Calculated properties

- HfNb3O6 (R-3): GGA-PBEsol incompressibility 147 GPa
- Al2CMo3 (P4_132): GGA-PBEsol incompressibility 235 GPa; vs experimental value: bulk modulus 208.3 GPa (293 K, synchrotron powder XRD in a diamond anvil cell)
- Cu3NaPt2 (P6/mmm): r2SCAN meta-GGA incompressibility 128 GPa
- Ca9Ir (P-3m1): r2SCAN meta-GGA incompressibility 19 GPa
- BaC8F3K19N16O (C2): r2SCAN+rVV10 incompressibility 37 GPa
- Ba6KO18Ru4Ti (P-3m1): r2SCAN+rVV10 incompressibility 78 GPa
- AcCoSi (P213): r2SCAN meta-GGA incompressibility 92 GPa
- Cu4LaP3 (P4/nmm): r2SCAN meta-GGA incompressibility 115 GPa
- MnNb2O6 (manganese niobate) (P2_1/c): r2SCAN meta-GGA incompressibility 101 GPa
- Al2Li2Ni9O24Zn11 (P-3m1): r2SCAN+U incompressibility 192 GPa
- NiAs-type IrSn: r2SCAN meta-GGA incompressibility 173 GPa
- PbVO3(OH) (P-1): r2SCAN+rVV10 incompressibility 22 GPa